First-principles data

[GFN1-xTB (tight binding)] trigonal ordered MoS1.25Se0.75 [P3m1] (remark: doubtful: it relaxed to a cell whose proportions differ from the given one's by over 8%): computed Eg (direct) = 0.471 eV
[HSE06@PBE] orthorhombic Ge2N2O [Imm2]: computed Eg (direct) = 4.178 eV
[RPBE] orthorhombic YScAlN3 [Imm2]: computed Eg (direct) = 1.173 eV
[PBE0] trigonal Al3PAsSb [P3m1], +1% uniaxial strain along [11-20]: computed Eg (direct) = 1.863 eV
[GW (G0W0@PBE)] orthorhombic tridymite (SiO2) [C2221]: computed Eg (direct) = 8.659 eV; vs experiment: SiO2 (P42/mnm): optical gap 8.75 eV (single crystal, 290 K, optical absorption threshold)
[rev-vdW-DF2] β-SiBr4, +1.5% uniaxial strain along [001]: computed Eg (direct) = 3.857 eV
[GGA-PBE] rhombohedral BiAlO3 [R3c], at 5 GPa: computed Eg (direct) = 2.745 eV
[PBE0@PBE] monoclinic ordered Sn0.5Ge0.5Si2N4 [Pm]: computed Eg (direct) = 4.877 eV